Computed values

We ran r²SCAN on Pb₂SeTe in P4mm (-0.5% [001] uniaxial strain) and found that its lowest optical-branch frequency at the BZ center (negative for an imaginary mode) is -41.99 cm⁻¹.

When Ni₅Cu₃Al₄ in P3m1 (under 15 GPa) is calculated with EAM (force field), the V/N is 12 A^3/atom.

We ran PET-OMat-S (machine-learned potential) on HfMn6Ga6 in P6/mmm (remark: without LO-TO splitting) and found that its highest phonon wavenumber at q = 0 (without LO–TO splitting) is 324 cm⁻¹.

When B₃NPAs in P3m1 is calculated with PBEsol, the formation energy per atom is -0.1 eV/atom.

When SnGe in P6₃mc is calculated with GFN1-xTB (tight binding), the V/N is 28 A^3/atom.

When GaGe2InTe5 in P3m1 (on the lattice of ScGe2InTe5) is calculated with LAK, the electronic DOS in a window of about ±0.2 eV centered on the Fermi energy is 0.288 states/eV per atom.

When Zn₂SeTe in P3m1 is calculated with PBE (remark: without LO-TO splitting), the highest phonon wavenumber at q = 0 (without LO–TO splitting) is 199 cm⁻¹.

We ran PET-OMat-S (machine-learned potential) on Bi2CdS4 in I-42d (at 6 GPa) and found that its V/N is 21 A^3/atom.

We ran SCAN on Bi₃SbTe₆ in Pm (+1.2% [100] uniaxial strain) and found that its computed lowest direct bandgap is 0.325 eV.

When In₄PAs₃ in Amm2 is calculated with HSE06, the computed lowest direct bandgap is 0.435 eV.

We ran PBEsol on Co₃Pd in R3̄m ((0001)-plane biaxial strain: -3%) and found that its magnetic moment is 1.3 μB/atom.

When zinc blende SnC (-1.6% [110] uniaxial strain) is calculated with WC, the computed lowest direct bandgap is 0.704 eV.

When HfTa₂Ge₆ in C222 ((100)-plane biaxial strain: -1%) is calculated with PBEsol, the electronic DOS in a window of about ±0.2 eV centered on the Fermi energy is 0.243 states/eV per atom, the strain-induced change in total energy is 4.335 meV atom⁻¹ and the mean biaxial stress (tension positive) is -4.201 GPa.

When Cs₂InAuBr₆ in Fm3̄m is calculated with PBEsol (remark: doubtful: the cell is unstable against strain in DFT), the stiffness matrix element C11 is -34.78 GPa, the stiffness matrix element C12 is 65.74 GPa and the stiffness matrix element C44 is 9.61 GPa.

When MgSiN2 in P3m1 is calculated with PET-OMAD-S (machine-learned potential) (remark: without LO-TO splitting), the highest phonon wavenumber at q = 0 (without LO–TO splitting) is 1030 cm⁻¹. Experiment gives MgSiN2 (wurtzite-derived orthorhombic, Pna21) a highest zone-centre phonon of 1026 cm⁻¹ (powder, Raman).

We ran RPBE on HfTa₂Nb₃C₆ in Cm ((100)-plane biaxial strain: +3%) and found that its electronic DOS in a window of about ±0.4 eV centered on the Fermi energy is 0.331 states/eV per atom.